First-principles data

Formula  Symmetry  System  Functional  Result  experimental value
Hf2SnS5Se  P3m1  -  r2SCAN meta-GGA  calculated lowest direct band-gap energy E<sub>dir</sub> 1.748 eV  -
RbCdP  P-6m2  on the lattice of CsCdP  M11  calculated lowest direct band-gap energy E<sub>dir</sub> 4.415 eV  -
LuTaO<sub>4</sub> (lutetium orthotantalate)  P2/c  [010] axis strained by +2.4%, remaining dimensions unchanged  HSE06 hybrid DFT  calculated lowest direct band-gap energy E<sub>dir</sub> 6.158 eV; strain energy per atom 3.703 meV/atom; uniaxial stress σ (positive in tension) 4.059 GPa  -
stannite Cu2CdSnSe4  I-42m  -1.2% biaxial strain in the (100) plane  TPSSh  calculated lowest direct band-gap energy E<sub>dir</sub> 0.319 eV  unstrained Cu2CdSnSe4 (stannite, I-42m): band gap 0.94 eV (direct)
AgInSe2  P-4m2  on the lattice of AgGaSe2  HISS  calculated lowest direct band-gap energy E<sub>dir</sub> 1.404 eV  unstrained AgInSe2 (I-42d): band gap 1.2 eV (polycrystal, 295 K, optical transmittance)
ZrPdSn  F-43m  -  DFT-LDA  calculated lowest direct band-gap energy E<sub>dir</sub> 1.038 eV  -
ordered In<sub>0.5</sub>Ga<sub>0.5</sub>BiS  Cm  -  HSE06+D3(BJ)  calculated lowest direct band-gap energy E<sub>dir</sub> 0.758 eV; hole eff. mass (directional harmonic avg.) 0.200 mₑ; VRH shear modulus G 14.55 GPa; polycrystalline Young's modulus (Hill) 36.82 GPa; Poisson's ratio ν<sub>H</sub> in the Hill approximation 0.266  -
ordered Sc<sub>0.5</sub>In<sub>0.5</sub>N  R-3m  at 8 gigapascals  HSE06 hybrid DFT  calculated lowest direct band-gap energy E<sub>dir</sub> 4.186 eV  -
AlIn<sub>2</sub>N<sub>3</sub>  I-4m2  -  HSE06 hybrid DFT  calculated lowest direct band-gap energy E<sub>dir</sub> 1.545 eV  -
AuPS<sub>2</sub>  Cm  [001] axis strained by +2.4%, remaining dimensions unchanged  MGGAC  calculated lowest direct band-gap energy E<sub>dir</sub> 1.042 eV  -
Au<sub>3</sub>Se<sub>4</sub>V  P-43m  -0.75% (110) biaxial strain  HSE06 hybrid DFT  calculated lowest direct band-gap energy E<sub>dir</sub> 1.560 eV; strain energy per atom 0.546 meV/atom; mean in-plane stress σ<sub>∥</sub> (positive = tensile) -0.419 GPa  -
ClO<sub>4</sub>Rb  I-42m  in the KO<sub>4</sub>Cl lattice  r2SCAN meta-GGA  calculated lowest direct band-gap energy E<sub>dir</sub> 6.878 eV  -
4H-zinc monosulfide  P6<sub>3</sub>mc  -0.5% [0001] uniaxial strain  HSE06 hybrid DFT  calculated lowest direct band-gap energy E<sub>dir</sub> 3.323 eV; strain energy per atom 0.180 meV/atom; uniaxial stress σ (positive in tension) -1.119 GPa  unstrained ZnS (4H, P63mc): band gap 3.85 eV
MgS<sub>2</sub>SeZn<sub>2</sub>  P3m1  -  GW (G0W0 from HSE06)  calculated lowest direct band-gap energy E<sub>dir</sub> 3.461 eV  -
CuGaSTe  I2<sub>1</sub>2<sub>1</sub>2<sub>1</sub>  -  optPBE-vdW  calculated lowest direct band-gap energy E<sub>dir</sub> 0.191 eV  -
Cd4HgZnTe6  P3m1  -  r2SCAN meta-GGA  calculated lowest direct band-gap energy E<sub>dir</sub> 0.683 eV  -
TeS<sub>2</sub> (tellurium disulfide)  C2  -  evGW0@r2SCAN  calculated lowest direct band-gap energy E<sub>dir</sub> 3.040 eV  -
antifluorite rubidium(I) oxide  -  -  PBE0-1/3  calculated lowest direct band-gap energy E<sub>dir</sub> 4.733 eV  -
ordered Ba<sub>0.5</sub>Sr<sub>0.5</sub>Te  R3m  -  r2SCAN meta-GGA  calculated lowest direct band-gap energy E<sub>dir</sub> 2.588 eV  -
AsNa<sub>2</sub>PS<sub>4</sub>  P1  +2% [001] uniaxial strain  r2SCAN0  calculated lowest direct band-gap energy E<sub>dir</sub> 3.201 eV  -
cubic trihafnium tetranitride  I-43d  -  mBEEF  calculated lowest direct band-gap energy E<sub>dir</sub> 1.303 eV  band gap 1.8 eV (cubic Th3P4 type, nearly direct; spectroscopy combined with theory, soft X-ray spectroscopy)
AlBGaP<sub>3</sub>  P3m1  +0.75% (0001) biaxial strain  r2SCAN meta-GGA  calculated lowest direct band-gap energy E<sub>dir</sub> 1.315 eV  -
Cd4HgSeTe4  I-4  +2.4% uniaxial strain along [110]  r2SCAN0+SOC  calculated lowest direct band-gap energy E<sub>dir</sub> 1.731 eV; strain energy per atom 2.140 meV/atom; uniaxial stress σ (positive in tension) 0.875 GPa  -
RbICl<sub>2</sub> (rubidium dichloroiodate)  P6<sub>3</sub>/mmc  -  DD-r2SCANH  calculated lowest direct band-gap energy E<sub>dir</sub> 5.457 eV  -
ordered Ga<sub>0.25</sub>Al<sub>0.75</sub>As<sub>0.75</sub>Sb<sub>0.25</sub>  P3m1  -  B3PW91  calculated lowest direct band-gap energy E<sub>dir</sub> 1.278 eV  -
ordered Mg<sub>0.75</sub>Zn<sub>0.25</sub>O  Pm-3m  at 20 gigapascals  DFT-LDA  calculated lowest direct band-gap energy E<sub>dir</sub> 4.546 eV  -
Pb<sub>7</sub>SSe<sub>5</sub>Te  R3m  -  HSE06 hybrid DFT  calculated lowest direct band-gap energy E<sub>dir</sub> 0.708 eV  -
ordered GaTe<sub>0.5</sub>Se<sub>0.5</sub>  R3m  +3% biaxial strain in (0001), no Poisson relaxation  HSE06+D3  calculated lowest direct band-gap energy E<sub>dir</sub> 0.987 eV; strain energy per atom 14.93 meV/atom; mean in-plane stress σ<sub>∥</sub> (positive = tensile) 2.809 GPa  GaTe0.5Se0.5 (alloy, monoclinic, C2/m): band gap 1.8 eV (nanostructure, photoluminescence)
Pb<sub>4</sub>S<sub>4</sub>SeSn  R-3m  -  rev-vdW-DF2  calculated lowest direct band-gap energy E<sub>dir</sub> 0.266 eV  -
Al2B3N5  Imm2  at 3 GPa  DFT (PBEsol)  calculated lowest direct band-gap energy E<sub>dir</sub> 3.064 eV  -
RbBaHgBi  F-43m  -  HSE06 hybrid DFT  calculated lowest direct band-gap energy E<sub>dir</sub> 1.403 eV  -
zinc blende cadmium(II) telluride  F-43m  -  sX-LDA  calculated lowest direct band-gap energy E<sub>dir</sub> 1.180 eV  band gap 1.44 eV